Within r²SCAN, Mg2NCl (R3m) is found to have a ΔH_f of -1.32 eV per atom.
Cs2PbF6 (P-31m) was studied in HSEsol, where its atomic volume equals 22.9 Å^3/atom.
Within r²SCAN, Co9NiH2 (R-3m) is found to have a ΔH_f of 0.03 eV per atom.
Within r²SCAN, InTaI6 (R-3) is found to have a ΔH_f of -0.52 eV per atom.
Within r2SCAN+rVV10, RbClO4 (Pnma) is found to have a magnetic moment per atom of 0.00 μ_B/atom.
Si2F7 (C2/m) was studied in r2SCAN+D4, where its ΔH_f equals -3.27 eV per atom.
Within r²SCAN, LiFeS2 (P1) is found to have an atomic volume of 19.7 Å^3/atom.
Within r²SCAN, BeV2O6 (I-42d) is found to have a magnetic moment per atom of 0.00 μ_B/atom.
CoBeP (Pnma) was studied in GGA-PBE, where its largest site-resolved magnetic moment equals 0.11 μB, its μ_0M equals 0.04 T, its modulus of the electron spin polarization P(E_F) equals 7 % and its energy advantage of parallel spin alignment over the best alternative arrangement equals 1 meV per magnetic atom.
CrTe2 (Pnnm) was studied in r²SCAN, where its magnetic moment per atom equals 0.74 μ_B/atom. As measured, CrTe2 (P-3m1) has a saturation moment per atom of 0.7 μB (magnetisation).
Within r2SCAN+U, RaFeO3 (C2/c) is found to have a magnetic moment per atom of 0.00 μ_B/atom.
Ca2MnSnO6 (P21/c) was studied in r2SCAN+U, where its largest site-resolved magnetic moment equals 2.64 μB, its μ_0M equals 0.31 T and its energy advantage of parallel spin alignment over the best alternative arrangement equals 3 meV per magnetic atom.
Within r²SCAN, BaCaCu3O5 (Cmmm) is found to have a ΔH_f of -1.68 eV per atom.
Within r²SCAN, InHTe (P213) is found to have a volumetric mass density of 4.86 g/cm3, an energy relative to competing phases of 161 meV atom⁻¹ and a cohesion energy of 2.49 eV per atom.
Within r²SCAN, MnNi3CuIn (R3m) is found to have a largest site-resolved magnetic moment of 4.02 μB, a μ_0M of 0.76 T, a modulus of the electron spin polarization P(E_F) of 35 % and an energy advantage of parallel spin alignment over the best alternative arrangement of 92 meV per magnetic atom.
Within r2SCAN+U, LiUNbO6 (P21/c) is found to have a ΔH_f of -3.02 eV per atom.
Pb5Bi2O8 (P4mm) was studied in HSE06, where its computed smallest direct gap equals 2.02 eV.
KIF4 (C2/m) was studied in PBE0, where its atomic volume equals 21.3 Å^3/atom.
Sc2CrTaN4 (P63/mmc) was studied in r²SCAN, where its magnetic moment per atom equals 0.00 μ_B/atom.
LaN (Cmcm) was studied in GGA-PBE, where its computed energy gap equals 0.38 eV.
Within GGA-PBE, Np3Zr3Ru4Pb2 (P4/mmm) is found to have a computed energy gap of 0.00 eV.
Within r2SCAN+rVV10, BaIn2Te4 (Cccm) is found to have a reaction energy for loss of solid Te of 0.73 eV per Te atom and a first-stage gravimetric tellurium release capacity of 14.5 %.
NaCuMnSe2 (P3m1) was studied in r²SCAN, where its ΔH_f equals -0.85 eV per atom.
YBO3 (R-3c) was studied in GGA-PBE, where its volumetric mass density equals 4.05 g/cm3, its energy relative to competing phases equals 22 meV atom⁻¹ and its cohesion energy equals 7.06 eV per atom.
LiMnFe2O4 (P1) was studied in r2SCAN+U, where its largest site-resolved magnetic moment equals 4.12 μB, its μ_0M equals 0.60 T and its energy advantage of parallel spin alignment over the best alternative arrangement equals -103.2 meV per magnetic atom.
Within r2SCAN+rVV10, LiAg2Te (Cmcm) is found to have a volumetric mass density of 6.81 g/cm3, an energy relative to competing phases of 118 meV atom⁻¹, a cohesion energy of 2.97 eV per atom and a total DOS at the Fermi energy of 0.11 per eV per atom.
Within r²SCAN, PbB6O4N4 (C2) is found to have a volumetric mass density of 4.03 g/cm3, an energy relative to competing phases of 32 meV atom⁻¹ and a cohesion energy of 6.46 eV per atom.
Within r2SCAN+rVV10, from the elastic constants, CsCdBr3 (P63/mmc) is found to have a v_L (polycrystal) of 2.30 km s⁻¹, a S-wave velocity V_S of the polycrystalline aggregate of 1.09 km s⁻¹ and a Debye characteristic temperature from elastic data of 104 K.
RbCu2Cl3 (Cmcm) was studied in r2SCAN+rVV10, where its atomic volume equals 23.5 Å^3/atom.
Cr2AsO6 (P42/mnm) was studied in r²SCAN, where its volumetric mass density equals 5.38 g/cm3, its cohesion energy equals 4.92 eV per atom and its total DOS at the Fermi energy equals 0.23 per eV per atom.
TlTcO3 (Fd-3m) was studied in GGA-PBEsol, where its largest site-resolved magnetic moment equals 0.45 μB, its μ_0M equals 0.00 T, its modulus of the electron spin polarization P(E_F) equals 0.0 % and its energy advantage of parallel spin alignment over the best alternative arrangement equals -10 meV per magnetic atom.
Within r2SCAN+U, Cr2VO5 (Cmcm) is found to have an atomic volume of 10.9 Å^3/atom.